First-principles data

PbGeSeO₆ in No. 149 (+1.5% uniaxial strain parallel to [0001]) was studied in Hartree-Fock, where its calculated minimum direct energy gap equals 11.34 eV.

Within r2SCAN+D3(BJ), C₅FeO₅ in No. 15 (at a pressure of 3 GPa) is found to have a V/N of 12.8 Å³ per atom. Measurements on C5FeO5 (C2/c) at ambient pressure find a volume of 16.01 Å³/atom (diffraction).

C₁₉Cr₂Fe₃O₁₉Sb₂ in No. 2 (uniaxially strained by -3% along [010], zero transverse strain) was studied in HSE06, where its calculated minimum direct energy gap equals 2.814 eV.

C₃₁H₁₉N₃ in No. 9 (ε_biax = -1.5% in the (001) plane) was studied in r2SCAN+D3(BJ), where its electron effective mass equals 7.15 m_e.

Zn₂Ti₂SnO₈ in No. 12 was studied in HSE06, where its calculated minimum direct energy gap equals 4.337 eV.

Within vdW-DF2, MnN₂Se₂ in No. 164 (ε_biax = +3% in the (0001) plane) is found to have a net spin moment of 0.59 μB/atom.

Within HSE06+D3(BJ), Zr₂SnSSe₅ in No. 8 is found to have a calculated minimum direct energy gap of 1.011 eV.

Within HSE06, Ag₄Zn₂SiGeSe₄Te₄ in No. 5 is found to have an enthalpy of formation of -0.37 eV atom⁻¹.

Within PBEsol, Ru₃AgCu₄ in No. 10 is found to have a calculated electronic band gap of 0.00 eV.

IrCoRhAl₄ in No. 38 (ε_biax = +2% in the (001) plane) was studied in r²SCAN, where its a equals 4.229 angstrom, its unit-cell parameter b equals 5.810 angstrom, its unit-cell edge length c equals 8.260 angstrom, its volumetric mass density equals 7.559 g/cc, its mean nearest-neighbour distance equals 2.513 angstrom and its distance from aluminum to the closest atom in its first coordination shell equals 2.503 angstrom.

36H-SiC in No. 156 was studied in HISS, where its calculated electronic band gap equals 3.26 eV. Experiment gives SiC (4H, P63mc) a band gap of 3.26 eV (below 5 K).

Within r²SCAN, Hf₂TiVO₈ in No. 25 (+1.6% uniaxial strain parallel to [010]) is found to have a V/N of 12.6 Å³ per atom.